We ran RS-DDH on monoclinic Na2HgSiS3Se (Cm, monoclinic) and found that its theoretical smallest valence-to-conduction band gap at the same k-point is 2.965 eV.
When hexagonal ordered Si0.5Ge0.5 (P-6m2, hexagonal) (shear strain of +3.6% between the [0001] and [11-20] directions) is calculated with HSE06 hybrid DFT, the theoretical smallest valence-to-conduction band gap at the same k-point is 1.194 eV, the strain energy per atom is 4.605 meV per atom and the shear stress is 1.915 GPa.
When tetragonal Ba2AuInO4 (P4/mmm, tetragonal) is calculated with DD-r2SCANH, the theoretical smallest valence-to-conduction band gap at the same k-point is 3.839 eV.
When rhombohedral Zr3SeS5 (R3, rhombohedral) is calculated with r2SCAN+D3(BJ), the theoretical smallest valence-to-conduction band gap at the same k-point is 1.574 eV.
When tetragonal NaLi2AuI4 (I-42m, tetragonal) (with the lattice vectors of NaLi2AgI4) is calculated with DD-RSH-CAM, the theoretical smallest valence-to-conduction band gap at the same k-point is 4.757 eV.
We ran DFT (PBEsol) on SrMg2H6 (P4/mmm) and found that its theoretical smallest valence-to-conduction band gap at the same k-point is 2.523 eV.
When monoclinic CaMg3Se4 (Cm, monoclinic) (-1.2% uniaxial deformation along [010]) is calculated with HSE12s, the theoretical smallest valence-to-conduction band gap at the same k-point is 3.593 eV.
We ran HSE06 hybrid DFT on orthorhombic Cd5BeS4Se2 (Pmm2, orthorhombic) and found that its theoretical smallest valence-to-conduction band gap at the same k-point is 2.086 eV.
We ran DFT-LDA on InGaSe2 (Pmn21) (on the lattice of InGaS2) and found that its theoretical smallest valence-to-conduction band gap at the same k-point is 1.144 eV.
When hexagonal NaBeP (P63/mmc, hexagonal) is calculated with r2SCAN+D3(BJ), the theoretical smallest valence-to-conduction band gap at the same k-point is 2.299 eV.
When monoclinic Ga2O3 ((010) biaxial strain, ε = -1.5%) is calculated with DD-r2SCANH, the theoretical smallest valence-to-conduction band gap at the same k-point is 5.659 eV. In experiments on unstrained Ga2O3 (β, C2/m), the smallest direct gap is 4.9 eV (ARPES).
When orthorhombic RhGaS (Pmn21, orthorhombic) (+2% axial strain along [010] at fixed cross-section) is calculated with DFT (PBEsol), the theoretical smallest valence-to-conduction band gap at the same k-point is 0.532 eV.
When tetragonal ordered HgSn0.5Si0.5P2 (I-4, tetragonal) is calculated with r2SCAN+rVV10, the theoretical smallest valence-to-conduction band gap at the same k-point is 0.833 eV.
When orthorhombic Cs2HgClBr3 (Immm, orthorhombic) is calculated with DD-r2SCANH, the theoretical smallest valence-to-conduction band gap at the same k-point is 4.347 eV.
We ran DD-RSH-CAM on monoclinic SnCl2 (C2/m, monoclinic) ((100) biaxial strain, ε = -1.2%) and found that its theoretical smallest valence-to-conduction band gap at the same k-point is 3.745 eV. Measurements on unstrained SnCl2 (Pnma) find a band gap of 3.9 eV (300 K, diffuse reflectance).
When tetragonal SrLa2S2H4 (I4/mmm, tetragonal) is calculated with r2SCAN+D3(BJ)-ATM, the theoretical smallest valence-to-conduction band gap at the same k-point is 2.016 eV.
When rhombohedral CsNa2BiBr6 (R3, rhombohedral) ((0001) biaxial strain, ε = +2.4%) is calculated with r2SCANh, the theoretical smallest valence-to-conduction band gap at the same k-point is 4.582 eV.
We ran HSE06 hybrid DFT on Sc3In3Ga2N8 (P2/m) (-1.2% biaxial strain in the (010) plane) and found that its theoretical smallest valence-to-conduction band gap at the same k-point is 2.697 eV.
When tetragonal NaBaAgSnS4 (I-4, tetragonal) (P = 3 GPa) is calculated with HSE06 hybrid DFT, the theoretical smallest valence-to-conduction band gap at the same k-point is 2.853 eV.
When rhombohedral ordered MgSn0.5Ge0.5S3 (R3, rhombohedral) is calculated with GW (G₀W₀@HSE06), the theoretical smallest valence-to-conduction band gap at the same k-point is 2.643 eV.
We ran HSE06 hybrid DFT on LaSF (P4/nmm) and found that its theoretical smallest valence-to-conduction band gap at the same k-point is 2.419 eV. As measured, it has a band gap of 2.71 eV (powder, diffuse reflectance).
When rhombohedral ordered K0.5Na0.5BaBr3 (R3, rhombohedral) is calculated with DD-PBE0+SOC, the theoretical smallest valence-to-conduction band gap at the same k-point is 7.219 eV.
When rhombohedral Ga2B2P3Sb (R3m, rhombohedral) is calculated with DFT (PBEsol), the theoretical smallest valence-to-conduction band gap at the same k-point is 0.546 eV.
When trigonal Li2TiN2 (P-3m1, trigonal) is calculated with GLLB-SC, the theoretical smallest valence-to-conduction band gap at the same k-point is 2.718 eV.